DFT results

* CdI2-type tin diselenide, substitutional Hf impurity at the Sn site, -1% biaxial strain in the (0001) plane, 1/9 doping: HSE06@PBE theoretical largest eigenvalue gap in the neighborhood of the Fermi level 1.209 eV, theoretical electronic gap between occupied and empty levels 1.209 eV [measured: undoped SnSe2 (1T layered hexagonal (trigonal), P-3m1): band gap = 1.0 eV (optical absorption)]
* MgB2TiO6 (R-3, No. 148), substitutional Ag impurity at the Mg site, 1-in-4 replacement: AM05 theoretical largest eigenvalue gap in the neighborhood of the Fermi level 1.785 eV, theoretical electronic gap between occupied and empty levels 0.000 eV
* zinc-blende BeS (F-43m), neutral Be vacancy, 54-atom cell: revPBE theoretical largest eigenvalue gap in the neighborhood of the Fermi level 2.829 eV, theoretical electronic gap between occupied and empty levels 0.000 eV [measured: undoped BeS (F-43m): band gap = 5.5 eV]
* GeBiScTe4, neutral Te vacancy (next to 3 Ge and 3 Sc) in a sheet, 28 atoms per supercell: hybrid DFT (HSE06) theoretical largest eigenvalue gap in the neighborhood of the Fermi level 1.072 eV, theoretical electronic gap between occupied and empty levels 1.072 eV